Calculated properties

LDA predicts that AuAsSSe (space group Amm2) (at 1 GPa) has a near-Fermi-level density of states (DOS, window half-width ≈ 0.2 eV) of 0.233 states/eV per atom and an average electron speed at the Fermi level of 6.204 10⁵ m/s.
LDA predicts that type-VIII clathrate elemental silicon has a cell volume per atom of 21.7 Å³ per atom. In experiments on Si (Fd-3m), the volume is 20.02 Å³/atom (298 K, diffraction).
PET-OMat-S (machine-learned potential) predicts that Sc4AlN5 (space group C2/m) has a min. optical phonon freq. at Γ (imag. as negative) of 184.8 1/cm.
PBEsol predicts that HgSiO₃ (space group No. 12) has an electron effective mass of 0.22 mₑ.